| compound | space group | functional | remark | volume [Å³/atom] | expt. |
|---|---|---|---|---|---|
| monoclinic KLaZr₂O₆ | C2/m | vdW-DF2 | - | 20.1 | - |
| monoclinic Hg₂ZnSeTe₂ | Cm | r2SCAN | - | 31.0 | - |
| CsCaHF2 | P4/mmm | vdW-DF-cx | - | 18.5 | - |
| monoclinic Ca₂NbN₃ | C2/c | SevenNet-0 (machine-learned potential) | - | 15.8 | - |
| monoclinic PbHgSeS | Pm | r2SCAN | - | 28.5 | - |
| tetragonal ordered SnZr₀.₅Ti₀.₅O₃ | I4mm | LDA | - | 13.0 | - |
| orthorhombic Sr₂Pd₂Au₂As₂BiSb | Imma | r2SCAN | - | 23.5 | - |
| triclinic In₂Ga₂Al₂AsSb₅ | P1 | r2SCAN | - | 29.9 | - |
| tetragonal Y₅FeTe₄ | I4/m | vdW-DF3-opt2 | - | 27.8 | - |
| W4Co8NiPt3 | I4/mmm | PBEsol | - | 12.2 | - |
| hexagonal NbAuAl | P6₃/mmc | PBEsol | - | 16.4 | - |
| A-type holmium oxide | - | r2SCAN-L | not the ground state | 13.5 | Ho2O3 (Ia-3): volume 14.80 Å³/atom (diffraction) |
| HfZr4Zn5 | P4/mmm | PBEsol | - | 17.7 | - |
| tetragonal CaNiPN | P4/nmm | r2SCAN+rVV10 | - | 13.3 | - |
| orthorhombic CuGa₂PSeS | C222₁ | r2SCAN | - | 20.2 | - |
| trigonal LaScNi₂Ga₂ | P3̄m1 | PBEsol | - | 17.8 | - |
| trigonal Zr₂TiSe₆ | P3̄1m | HSE06+D3 | - | 24.7 | - |
| tetragonal PtGaSi | P4/nmm | r2SCAN | - | 16.6 | - |
| orthorhombic ordered Hf₀.₅Zr₀.₅PdGe | Pmn2₁ | GAM | - | 17.1 | - |
| tetragonal Cu₂La₂O₂SSe | P4mm | HSE06 | - | 17.6 | - |
| monoclinic Zn₆S₂SeTe₃ | Cm | PET-OMat-S (machine-learned potential) | - | 25.2 | - |
| hexagonal MgLaZn | P6̄2m | PBEsol | - | 24.2 | - |
| tetragonal RuCo₄InGa₂ | I4/mmm | PBEsol | - | 12.3 | - |
| Rb2LiRhBr6 | P-3m1 | r2SCAN | - | 30.3 | - |
| Cr2Pd2AgAu3 | Fmmm | r2SCAN | - | 16.2 | - |
| tetragonal ordered Hf₀.₅Ti₁.₅P | I4mm | PBEsol | - | 15.0 | - |
| monoclinic Bi₄Se₃SCl₄ | Pm | PET-OMat-S+D3(BJ) (machine-learned potential) | - | 27.1 | - |
| orthorhombic Y₄CSb₂ | Fmmm | MACE-MPA-0 (machine-learned potential) | - | 25.6 | - |
| tetragonal LaCoAs₂ | P4/nmm | r2SCAN | doubtful | 20.4 | - |
| monoclinic ordered Mg₁.₅Zn₀.₂₅Cd₀.₂₅IrSi | Cm | MACE-MPA-0 (machine-learned potential) | - | 16.6 | - |
| hexagonal BaTaSe₃ | P6₃/mmc | MACE-MPA-0 (machine-learned potential) | - | 26.4 | - |
| InAl2P2As | Imm2 | GFN1-xTB (tight binding) | - | 23.1 | - |